Simulation summary

Crystal & Symmetry & Case & Theory & Result & observed \\
\hline
CoPt7 & Fm-3m & spins alternating (111) planes & PBEsol & electronic density of states near the Fermi level (within about 0.4 eV) 1.422 states/eV per atom; largest local magnetic moment (spin contribution) 2.043 Bohr magnetons & - \\
CdCuO4Zn2 & P2/m & - & AM05 & electronic density of states near the Fermi level (within about 0.2 eV) 0.459 states/eV per atom & - \\
BaNiPb3 & I4mm & - & PET-OMat-S (machine-learned potential) & polycrystalline shear modulus in the Voigt-Reuss-Hill approximation 18.74 GPa; VRH Young's modulus 49.31 GPa; elastic stiffness c11 69.57 GPa; elastic stiffness c12 36.45 GPa; elastic stiffness c13 31.24 GPa; elastic stiffness c33 65.36 GPa & - \\
AuCuNiSr & Pm & +1% biaxial strain in the (100) plane & r2SCAN & unit-cell edge length a 5.701 angstrom; cell length b 4.321 angstrom; unit-cell edge length c 7.302 angstrom; density 7.997 g cm⁻³; average nearest-neighbor distance ⟨dNN⟩ 2.579 angstrom; d_min(Au–first shell) 2.490 angstrom & - \\
HgTl4P4Te & R3m & - & r2SCANh+SOC & computed band-gap energy 0.1 eV & - \\
cooperite (platinum(II) sulfide) & - & -0.75% biaxial strain in the (001) plane & PBEsol & average volume per atom 18 Å³/atom & unstrained PtS (P42/mmc): volume = 18.36 Å³/atom (diffraction) \\
Ge2PbSi & Pmm2 & - & HSE06 & computed band-gap energy 0.0 eV & - \\
Zr2PtS6 & P-31m & -1% biaxial strain in the (0001) plane & M06-2X & energy at which optical absorption first reaches 10 per micrometre 4.641 eV; reflectance (589 nm) 20.45 %; n(589 nm) 2.651; optical constant k at λ = 589 nm 0.000; n(193 nm) 2.511; optical constant k at λ = 193 nm 1.797 & - \\
C6H8FNS2 & P4_1 & - & rVV10 & directional harmonic mean hole mass ⟨1/mh*⟩⁻¹ 3.530 m_e; polycrystalline shear modulus in the Voigt-Reuss-Hill approximation 7.25 GPa; VRH Young's modulus 18.78 GPa; elastic stiffness c11 22.77 GPa; elastic stiffness c12 13.97 GPa & - \\
AlAu2Ti2Tl & P-4m2 & - & PET-OMat-S (machine-learned potential) & polycrystalline shear modulus in the Voigt-Reuss-Hill approximation 44.14 GPa; VRH Young's modulus 115.9 GPa; elastic stiffness c11 167.5 GPa; elastic stiffness c12 58.71 GPa; elastic stiffness c13 81.67 GPa; elastic stiffness c33 146.8 GPa & - \\
Co2Cu7 & P-31m & - & LDA & average volume per atom 11 Å³/atom & - \\
WSSe & P3m1 & P3m1 order with 20% unlike pairs & PET-MAD-S 1.6+D3(BJ) (machine-learned potential) & energy per atom referenced to the P3m1-ordered phase with 13% unlike pairs -2.591 meV per atom & - \\